First-principles data

compound & symmetry & case & method & remark & theoretical band gap [eV] & observed \\
\hline
SrMg2N2 & P-3m1 & +2% biaxial strain in the (0001) plane & MGGAC & - & 2.65 & - \\
hexagonal LiBaAs & P6_3/mmc, no. 194 & - & HSE06 & - & 1.56 & - \\
orthorhombic Sr2MgBi2 & Cmc2_1, no. 36 & - & PBEsol & - & 0.51 & - \\
orthorhombic HfVGe2 & Imm2, no. 44 & - & HSE03 & doubtful: it relaxed to a cell whose proportions differ from the given one's by over 8% & 0.00 & - \\
TaNi2Cu & I-4m2 & on the lattice of ZrNi2Cu & LDA & - & 0.00 & - \\
LiHSe & R3m & - & r2SCANh & - & 3.20 & - \\
monoclinic lithium platinate & C2/m, no. 12 & under 5 GPa pressure & HSEsol & - & 3.77 & Li2PtO3 (C2/m) at ambient pressure: band gap 2.3 eV (UV-visible reflectance) \\
rhombohedral SnSi7C8 & R3m, no. 160 & - & HSE06 & - & 1.40 & - \\